DFT results

PBE+U run on magnesium chromium zirconium oxide Mg2Cr2Zr2O9 [P-3c1] finished: lattice parameter a = 5.247 Å, cell parameter along the c axis = 14.22 Å
GGA-PBEsol run on GeSe (germanium monoselenide), atomically thin sheet finished: lattice parameter a = 3.940 Å, cell length b = 4.053 Å, average nearest-neighbor distance ⟨d_NN⟩ = 2.506 Å, distance between the outermost atomic planes = 2.655 Å
GGA-PBE run on Nb8AsP7 [C2], +0.5% uniaxial strain parallel to [100] finished: lattice parameter a = 4.782 Å, cell length b = 11.43 Å, cell parameter along the c axis = 9.508 Å, ρ = 6.613 g/cc, average nearest-neighbor distance ⟨d_NN⟩ = 2.539 Å, min. As–1NN distance = 2.582 Å
GGA-PBE run on BaMnPbBi intermetallic [Imm2] finished: lattice parameter a = 4.559 Å, cell length b = 4.655 Å, cell parameter along the c axis = 24.89 Å, ρ = 7.650 g/cc, average nearest-neighbor distance ⟨d_NN⟩ = 3.126 Å, min. Ba–1NN distance = 3.578 Å
r2SCAN meta-GGA run on BiSbSeTe2, sheet, +4.5% uniaxial strain in its plane, at right angles to a shortest lattice vector finished: lattice parameter a = 4.224 Å, cell length b = 7.732 Å, average nearest-neighbor distance ⟨d_NN⟩ = 3.020 Å, distance between the outermost atomic planes = 7.042 Å, min. Sb–1NN distance = 2.987 Å, longest Sb bond length in the first coordination shell = 3.123 Å
r2SCAN meta-GGA run on NaLiPd6 [C2/m], +2% biaxial strain in the (001) plane finished: lattice parameter a = 9.045 Å, cell length b = 3.962 Å, cell parameter along the c axis = 7.567 Å, ρ = 9.099 g/cc, average nearest-neighbor distance ⟨d_NN⟩ = 2.692 Å, min. Li–1NN distance = 2.663 Å
GGA-PBEsol run on CoNiCuAl [I-4m2] finished: lattice parameter a = 3.602 Å, cell parameter along the c axis = 6.915 Å, ρ = 7.704 g/cc, average nearest-neighbor distance ⟨d_NN⟩ = 2.496 Å
GGA-PBEsol run on WMo intermetallic [Cmme], -1.6% (001) biaxial strain finished: lattice parameter a = 3.089 Å, cell length b = 4.374 Å, cell parameter along the c axis = 9.023 Å, ρ = 15.24 g/cc, average nearest-neighbor distance ⟨d_NN⟩ = 2.677 Å, min. W–1NN distance = 2.677 Å
GGA-PBE run on MoPt2Si3 [Pmc21], -2.25% uniaxial strain along [001] finished: lattice parameter a = 3.547 Å, cell length b = 9.265 Å, cell parameter along the c axis = 5.400 Å, ρ = 10.67 g/cc, average nearest-neighbor distance ⟨d_NN⟩ = 2.447 Å, min. Si–1NN distance = 2.393 Å [experiment: MoPt2Si3 (Pmc21): a = 3.484, b = 9.151, c = 5.482 Å (293 K, diffraction, on the paper's own axes)]
r2SCAN meta-GGA run on MgZn3SeTe3 [P3m1], at 3 GPa finished: lattice parameter a = 4.208 Å, cell parameter along the c axis = 13.94 Å, ρ = 5.301 g/cc, average nearest-neighbor distance ⟨d_NN⟩ = 2.566 Å, mean distance d_avg of the 4 nearest atoms from the Mg site = 2.641 Å
GGA-PBE run on barium manganese silicide Ba3MnSi3 [Cmce] finished: lattice parameter a = 19.04 Å, cell length b = 7.114 Å, cell parameter along the c axis = 13.07 Å
GGA-PBEsol run on HfTa3Si4 [Pmmm] finished: lattice parameter a = 3.598 Å, cell length b = 4.652 Å, cell parameter along the c axis = 7.534 Å, ρ = 10.98 g/cc, average nearest-neighbor distance ⟨d_NN⟩ = 2.596 Å, min. Hf–1NN distance = 2.629 Å
GGA-PBE run on tetragonal BaTiO3 [P4mm], -2.4% biaxial strain in the (001) plane finished: lattice parameter a = 3.900 Å, cell parameter along the c axis = 4.488 Å, ρ = 5.671 g/cc, average nearest-neighbor distance ⟨d_NN⟩ = 2.066 Å, min. O–1NN distance = 1.799 Å, longest O bond length in the first coordination shell = 1.973 Å [experiment: unstrained BaTiO3 (ferroelectric tetragonal perovskite, P4mm): a = 3.992, c = 4.036 Å (300 K); unstrained BaTiO3 (tetragonal, P4mm): density 5.9988 g/cm³ (single crystal, 298 K)]
GGA-PBE run on tungsten molybdenum oxide WMoO6 [Amm2], +3% uniaxial strain parallel to [010] finished: lattice parameter a = 7.402 Å, cell length b = 5.726 Å, cell parameter along the c axis = 5.542 Å, ρ = 5.313 g/cc, average nearest-neighbor distance ⟨d_NN⟩ = 1.796 Å, min. Mo–1NN distance = 1.738 Å
GGA-PBEsol run on K4InTaCl12 [R-3m], +1.5% biaxial strain in the (0001) plane finished: lattice parameter a = 7.149 Å, cell parameter along the c axis = 34.84 Å, ρ = 2.835 g/cc, average nearest-neighbor distance ⟨d_NN⟩ = 2.592 Å, min. Ta–1NN distance = 2.356 Å, longest Ta bond length in the first coordination shell = 2.356 Å
GGA-PBE run on yttrium tantalum niobium oxide Y2TaNbO8 [C2], +1.5% (010) biaxial strain finished: lattice parameter a = 7.152 Å, cell length b = 10.94 Å, cell parameter along the c axis = 5.170 Å, ρ = 6.311 g/cc, average nearest-neighbor distance ⟨d_NN⟩ = 1.974 Å, min. Nb–1NN distance = 1.850 Å